- Si$_{2}$Ta$_{2}$W in #127, (101) slab, 12.4 Å film: hybrid DFT (HSE06) theoretical band gap 0.00 eV
- Ag$_{3}$ScZn$_{2}$ in #194, (10-10) slab, 3.9 Å film: DFT (PBEsol) theoretical band gap 0.00 eV
- Mg$_{3}$Sn$_{3}$Ta$_{2}$Zn$_{3}$Zr in #2: hybrid DFT (HSE06) theoretical band gap 0.00 eV
- ZnSnO3 in Pnc2, (010) surface, 11.7 Å film: HISS theoretical band gap 3.41 eV; vs observed: bulk ZnSnO3 (R-3): optical gap = 3.7 eV (at an unstated temperature, by optical absorption)
- ordered Nb$_{3}$Se$_{0.25}$S$_{0.75}$ in #202: MS-PBEl theoretical band gap 0.00 eV
- L12-ordered Fe$_{3}$Pt, (311) slab, 5.5 Å film: hybrid DFT (HSE06) theoretical band gap 0.00 eV
- Ag$_{6}$LaSr$_{2}$, slab cut parallel to the (10-10) plane, about 14 Å thick ({11-20} on the underlying hexagonal axes), with Au for the outermost Ag: hybrid DFT (HSE06) theoretical band gap 0.00 eV
- ordered BaZnSi$_{0.5}$Sn$_{0.5}$ in #187: hybrid DFT (HSE06) theoretical band gap 0.00 eV
- AuCu$_{2}$In$_{4}$ in #12: HISS theoretical band gap 0.00 eV
- Ag$_{8}$Ni in #139: hybrid DFT (HSE06) theoretical band gap 0.00 eV
- WCo3Al2 in P4/mmm, (101) surface, 7.9 Å film: optB88-vdW theoretical band gap 0.00 eV
- Al$_{2}$Se$_{3}$, slab cut parallel to the (110) plane, about 7 Å thick: mBEEF theoretical band gap 3.22 eV
- ordered Mo$_{0.5}$W$_{0.5}$O$_{3}$ in #2: DD-RSH-CAM theoretical band gap 3.42 eV
- AuHS in Aem2: rVV10 theoretical band gap 1.69 eV
- SrCaSi in P4/nmm: hybrid DFT (HSE06) theoretical band gap 0.88 eV
- ordered CuIn$_{0.5}$Al$_{0.5}$Te$_{2}$ in #82, (100) slab, 6.1 Å film: HISS+SOC theoretical band gap 1.62 eV
- Ru$_{5}$ScV$_{4}$ in #123: DFT (PBEsol) theoretical band gap 0.00 eV
- Ca2AlSi in Amm2: DFT (PBEsol) theoretical band gap 0.00 eV
- Al$_{2}$TiV in #139, (100) slab, 9.6 Å film: hybrid DFT (HSE06) theoretical band gap 0.00 eV
- Br$_{2}$F$_{3}$Tl$_{5}$ in #12, (010) slab, 8.6 Å film: hybrid DFT (HSE06) theoretical band gap 3.69 eV
- STe in #5: B3LYP theoretical band gap 1.68 eV
- RhCo2Ni in I4/mmm, (100) surface, 5.4 Å film: vdW-DF2 theoretical band gap 0.00 eV
- Ba$_{5}$Sb$_{4}$ in #64, (001) slab, 13.5 Å film: hybrid DFT (HSE06) theoretical band gap 1.21 eV
- Mg6Pt5Ag in P2/m, (001) surface, 6.8 Å film: BLYP theoretical band gap 0.00 eV